Computed values

Na3Cl2Br (space group P-6m2) was studied in SevenNet-0 (machine-learned potential), where its c44 equals 5.97 GPa.
Within PBEsol, SnAgNi2 (space group Fm-3m) is found to have a c44 of 82.91 GPa and a Poisson's ratio (Voigt–Reuss–Hill average) of 0.397.
Pt (space group Fm-3m) was studied in r²SCAN, where its c44 equals 61.39 GPa, its Poisson's ratio (Voigt–Reuss–Hill average) equals 0.408, its longitudinal wave velocity of the polycrystalline aggregate equals 3.993 km s⁻¹, its shear sound speed (polycrystalline) equals 1.577 km s⁻¹ and its Debye temperature from elastic constants equals 213.7 K. Experiment gives it a C44 of 76.5 GPa (single crystal, 300 K), a Poisson's ratio of 0.377 (293 K), a longitudinal speed of sound of 4.15 km/s, a transverse speed of sound of 1730 m/s (293 K) and a Debye temperature of 229 K.
Within PET-MAD-S 1.6 (machine-learned potential), NbP (space group I4_1md) is found to have a c44 of 97.24 GPa, a Poisson's ratio (Voigt–Reuss–Hill average) of 0.257, a longitudinal wave velocity of the polycrystalline aggregate of 6.820 km s⁻¹, a shear sound speed (polycrystalline) of 3.899 km s⁻¹ and a Debye temperature from elastic constants of 512.0 K. When it is measured, the C44 is 109 GPa (tetragonal non-centrosymmetric, single crystal, 77 K, ultrasound pulse-echo).
AlInN2 (space group P3m1) was studied in CHGNet 0.3.0 (machine-learned potential), where its c44 equals 40.17 GPa, its Poisson's ratio (Voigt–Reuss–Hill average) equals 0.345, its empirically estimated Vickers hardness equals 8.527 GPa, its longitudinal wave velocity of the polycrystalline aggregate equals 6.699 km s⁻¹, its shear sound speed (polycrystalline) equals 3.261 km s⁻¹ and its Debye temperature from elastic constants equals 460.7 K.
PtIrAl (space group P3m1) was studied in PET-OMat-S (machine-learned potential), where its c44 equals 71.78 GPa, its Poisson's ratio (Voigt–Reuss–Hill average) equals 0.311, its longitudinal wave velocity of the polycrystalline aggregate equals 4.651 km s⁻¹, its shear sound speed (polycrystalline) equals 2.437 km s⁻¹ and its Debye temperature from elastic constants equals 331.2 K.
Within SevenNet-l3i5 (machine-learned potential), SrFI (space group P6_3/mmc) is found to have a c44 of 14.57 GPa, a Poisson's ratio (Voigt–Reuss–Hill average) of 0.281, a longitudinal wave velocity of the polycrystalline aggregate of 3.572 km s⁻¹, a shear sound speed (polycrystalline) of 1.970 km s⁻¹ and a Debye temperature from elastic constants of 216.9 K.
Within PET-OMAD-S (machine-learned potential), Pt6GeSi2 (space group P-62m) is found to have a c44 of 84.49 GPa.
Within EAM (force field), AlCuCo (space group P3m1) (remark: doubtful: it relaxed to a cell whose proportions differ from the given one's by over 8%) is found to have a c44 of 25.59 GPa, a Poisson's ratio (Voigt–Reuss–Hill average) of 0.338, a longitudinal wave velocity of the polycrystalline aggregate of 4.414 km s⁻¹, a shear sound speed (polycrystalline) of 2.186 km s⁻¹ and a Debye temperature from elastic constants of 309.8 K.
Within PBEsol+D3, In3GaAs2Bi2 (space group P-4m2) (remark: doubtful) is found to have a c44 of 27.82 GPa, a Poisson's ratio (Voigt–Reuss–Hill average) of 0.347, a longitudinal wave velocity of the polycrystalline aggregate of 3.292 km s⁻¹, a shear sound speed (polycrystalline) of 1.595 km s⁻¹ and a Debye temperature from elastic constants of 169.3 K.
Within r2SCAN+D3(BJ), B2 MgLi is found to have a c44 of 31.67 GPa, a Poisson's ratio (Voigt–Reuss–Hill average) of 0.223, a longitudinal wave velocity of the polycrystalline aggregate of 6.324 km s⁻¹, a shear sound speed (polycrystalline) of 3.774 km s⁻¹ and a Debye temperature from elastic constants of 461.4 K.
Within PET-OMat-S (machine-learned potential), Zn3Hf4 (space group P6/mmm) is found to have a c44 of 41.27 GPa.
Within MACE-MPA-0+D3(BJ) (machine-learned potential), MgHfO3 (space group R32) is found to have a c44 of 79.08 GPa, a Poisson's ratio (Voigt–Reuss–Hill average) of 0.288, a longitudinal wave velocity of the polycrystalline aggregate of 6.010 km s⁻¹, a shear sound speed (polycrystalline) of 3.281 km s⁻¹ and a Debye temperature from elastic constants of 482.4 K.
YSc4N5 (space group R-3m) was studied in MACE-MPA-0 (machine-learned potential), where its c44 equals 147.3 GPa, its Poisson's ratio (Voigt–Reuss–Hill average) equals 0.175, its longitudinal wave velocity of the polycrystalline aggregate equals 9.090 km s⁻¹, its shear sound speed (polycrystalline) equals 5.703 km s⁻¹ and its Debye temperature from elastic constants equals 812.4 K.
Within PET-OMAD-S (machine-learned potential), Mg4LaSi3 (space group P4/mmm) is found to have a c44 of 31.82 GPa, a Poisson's ratio (Voigt–Reuss–Hill average) of 0.275, a longitudinal wave velocity of the polycrystalline aggregate of 5.682 km s⁻¹, a shear sound speed (polycrystalline) of 3.164 km s⁻¹ and a Debye temperature from elastic constants of 380.4 K.
trigonal Te (space group P3_121) was studied in LDA (remark: doubtful), where its c44 equals 50.36 GPa and its Poisson's ratio (Voigt–Reuss–Hill average) equals 0.240. Experimentally, it has a C44 of 30.94 GPa (single crystal) and a Poisson's ratio of 0.33 (hexagonal).
Al3InSb4 (space group P-4m2) (keeping the GaAl3Sb4 lattice) was studied in PET-MAD-S 1.6 (machine-learned potential), where its c44 equals 32.07 GPa.
Al5PAs4 (space group R3m) was studied in GFN1-xTB (tight binding), where its c44 equals 25.30 GPa, its Poisson's ratio (Voigt–Reuss–Hill average) equals 0.310, its empirically estimated Vickers hardness equals 4.448 GPa, its longitudinal wave velocity of the polycrystalline aggregate equals 5.465 km s⁻¹, its shear sound speed (polycrystalline) equals 2.868 km s⁻¹ and its Debye temperature from elastic constants equals 343.0 K.
Within PET-MAD-S 1.6 (machine-learned potential), Al5Nb (space group P6_322) is found to have a c44 of 65.56 GPa.
Within PET-OMAD-S (machine-learned potential), HfTiWN3 (space group P3m1) is found to have a c44 of 181.5 GPa, a Poisson's ratio (Voigt–Reuss–Hill average) of 0.350, a longitudinal wave velocity of the polycrystalline aggregate of 5.842 km s⁻¹, a shear sound speed (polycrystalline) of 2.809 km s⁻¹ and a Debye temperature from elastic constants of 433.1 K.
PbSn2Si5 (space group P-42m) was studied in SevenNet-0 (machine-learned potential), where its c44 equals 19.30 GPa, its Poisson's ratio (Voigt–Reuss–Hill average) equals 0.366, its longitudinal wave velocity of the polycrystalline aggregate equals 4.166 km s⁻¹, its shear sound speed (polycrystalline) equals 1.917 km s⁻¹ and its Debye temperature from elastic constants equals 215.7 K.
Within PBEsol, SnSiGe2 (space group P-4m2) (remark: doubtful: differences from other cells or methods may come from unequal k-meshes, smearings or other settings) is found to have a c44 of 49.17 GPa.
PbIn6Au2 (space group P-3m1) was studied in SevenNet-0 (machine-learned potential), where its c44 equals 6.76 GPa, its Poisson's ratio (Voigt–Reuss–Hill average) equals 0.429, its longitudinal wave velocity of the polycrystalline aggregate equals 2.349 km s⁻¹, its shear sound speed (polycrystalline) equals 0.830 km s⁻¹ and its Debye temperature from elastic constants equals 92.97 K.
AlMnLa2O6 (space group P4/mmm) was studied in CHGNet 0.3.0 (machine-learned potential), where its c44 equals 76.19 GPa, its Poisson's ratio (Voigt–Reuss–Hill average) equals 0.331, its longitudinal wave velocity of the polycrystalline aggregate equals 6.526 km s⁻¹, its shear sound speed (polycrystalline) equals 3.279 km s⁻¹ and its Debye temperature from elastic constants equals 482.6 K.